DFT results

We ran r2SCAN+D3(BJ)+SOC on WPtCu (P4/nmm) (ε_biax = +2% in the (110) plane) and found that its mean atomic volume is 14 Å³/atom.
Measurements on unstrained TiSi2 (Fddd) find a band gap of 0 eV (a metal, no gap). When C54 titanium disilicide (+2.4% strain along the [001] axis, no transverse cell relaxation) is calculated with HSE06, the computed bandgap is 0.0 eV.
In experiments on unstrained WP2 (Cmc21), the band gap is 0 eV (a metal, no gap). When beta-tungsten diphosphide (ε_biax = +2% in the (001) plane) is calculated with MS-B86bl, the computed bandgap is 0.0 eV.
When LaNiGe (P4/nmm) is calculated with GGA-PBEsol, the mean atomic volume is 20 Å³/atom.
In the lab, SrBrI (Pnma) shows an optical gap of 5.7 eV (78 K). We ran vdW-DF on SrBrI (C2/m) and found that its computed smallest direct gap is 4.268 eV.
We ran MACE-MPA-0 (machine-learned potential) on HfSn3O8 (P2) and found that its formation energy is -2.3 eV per atom.
When Au2NiIn (I-4m2) (at the lattice parameters of Au2AgIn) is calculated with r²SCAN, the electronic DOS in a window of about ±0.2 eV centered on the Fermi energy is 0.460 states/eV per atom, the mean Fermi speed is 6.910 10⁵ m/s, the highest spin moment of any atom is 0.000 μB, the directionally averaged bare plasma frequency is 5.922 eV, the ħω_p,ab is 5.241 eV and the ħω_p,c is 7.092 eV.
We ran GGA-PBEsol on MnPd2In (Fm-3m) and found that its magnetization M is 1.1 μB per atom.
We ran GGA-PBEsol on Mg2AgZn2Hg (C2/m) (remark: doubtful: the cell and its end members may not have kept one structure) and found that its mixing enthalpy with respect to R-3m Mg2AgZn3 and R-3m Mg2AgHg3 is -6.781 meV atom⁻¹.
We ran rVV10 on As2OSeS (P1) and found that its min. optical phonon freq. at Γ (imag. as negative) is 43.90 cm⁻¹.
When Nb2Al (P63/mmc) is calculated with HSE06, the electronic DOS in a window of about ±0.2 eV centered on the Fermi energy is 0.539 states/eV per atom.
When Mg3ZnCd2Cl6 (C2/m) is calculated with GGA-PBEsol (remark: doubtful: it relaxed to a cell whose proportions differ from the given one's by over 8%), the highest Gamma-point phonon wavenumber of the calculated cell is 374.8 cm⁻¹ and the mixing enthalpy with respect to R-3m MgCdCl2 and R-3m MgZnCl2 is -0.361 meV atom⁻¹.
When Cd4S3Te (Cm) (-1.5% uniaxial strain along [100]) is calculated with PBEsol+D3(BJ), the E_strain is 0.792 meV atom⁻¹ and the uniaxial stress (+ tensile, − compressive) is -0.561 GPa.
When LuNiSiN (P4/nmm) is calculated with GGA-PBEsol, the intrinsic resistivity at 300 K is 23 μΩ cm.
When Ba2GaTaO6 (Fm-3m) is calculated with HSE06, the computed bandgap is 5.5 eV.
We ran r²SCAN on TiWAl (P63/mmc) and found that its mass density is 9.221 g/cm^3, its nearest-neighbor distance averaged over all atoms is 2.618 Å, its cell length a is 4.485 Å, its cell length c is 5.348 Å and its average nearest-neighbor distance at the 14-coordinate W site is 2.880 Å.
When TaBS (R-3m) is calculated with r²SCAN, the electronic DOS in a window of about ±0.2 eV centered on the Fermi energy is 0.153 states/eV per atom.
We ran HSE06 on CsLiHfF6 (P312) and found that its computed smallest direct gap is 9.142 eV.
We ran HSE06 on Na2BiInS4 (P2/m) and found that its formation energy is -0.9 eV per atom.
We ran HSE06 on Fe2CoZn (P4mm) and found that its electronic DOS in a window of about ±0.2 eV centered on the Fermi energy is 0.325 states/eV per atom, its spin polarization near E_F is -25.15 % and its highest spin moment of any atom is 3.050 μB.
We ran HSE06 on Ni5AuSn6 (R-3) (at 4 gigapascals) and found that its computed bandgap is 0.0 eV.
We ran PET-OMAD-S (machine-learned potential) on Sr2MgAlIn2 (Cm) (+2.25% strain along the [010] axis, no transverse cell relaxation) (remark: without LO-TO splitting) and found that its ω_max(Γ) is 222 cm⁻¹.
We ran r2SCAN+D3(BJ) on Cd4Zn3S6Se (R3m) (at 4 gigapascals) and found that its mean atomic volume is 22 Å³/atom.
When GeNbSi2C3Sn (Cm) is calculated with r2SCAN+SOC, the mean atomic volume is 15 Å³/atom.
When Be2SbN3 (Cmc21) is calculated with r²SCAN, the computed bandgap is 2.3 eV.
Measurements on unstrained LiTaO3 (R3c) find a smallest direct gap of 4.9 eV (298 K). We ran evGW0@r2SCAN on ferroelectric lithium tantalate (+1.6% biaxial strain parallel to (10-10), zero out-of-plane strain) and found that its computed smallest direct gap is 5.818 eV.
When Pt3Al (Pm-3m) (-1.6% biaxial strain in the (110) plane) is calculated with HSE06, the min. optical phonon freq. at Γ (imag. as negative) is 98.07 cm⁻¹.
Experimentally, B6P (R-3m) has a band gap of 3.3 eV (boron carbide type, 300 K, indirect, E perpendicular to c, optical absorption). We ran HSE06 on boron subphosphide (R-3m) and found that its computed bandgap is 3.2 eV.
We ran rMGGAC on Ba2AuInO4 (P4/mmm) and found that its computed smallest direct gap is 2.385 eV.
When ScAlSn (Cmcm) is calculated with r²SCAN, the mean atomic volume is 21 Å³/atom.
We ran GGA-PBEsol on NaAlSnPbO6 (R3) (remark: doubtful) and found that its static relative permittivity is 13.
When Cd3ZnS3Te (Pm) (+1% biaxial strain in the (010) plane, other dimensions held) is calculated with Stillinger-Weber (force field), the min. optical phonon freq. at Γ (imag. as negative) is 78.54 cm⁻¹.